Calculated properties

Q: What does revPBE give for hexagonal magnesium diboride?
A: The mean atomic volume is 9.8 Å^3/atom.
When it is measured, the volume is 9.68 Å³/atom (diffraction).

Task: estimate the rev-vdW-DF2 result for cubic Laves phase ScCo2.
Answer: mean atomic volume 13.3 Å^3/atom
When ScCo2 (Fd-3m) is measured, the volume is 13.63 Å³/atom (diffraction).

Task: estimate the B3LYP result for rutile iron(II) fluoride (space group P4_2/mnm).
Answer: mean atomic volume 12.5 Å^3/atom
When it is measured, the volume is 12.16 Å³/atom (diffraction).

Task: estimate the rev-vdW-DF2 result for CsLu7Se11 (space group Cmce).
Answer: mean atomic volume 28.1 Å^3/atom
Experiment gives CsLu7Se11 (Cmce) a volume of 28.19 Å³/atom (293 K, diffraction).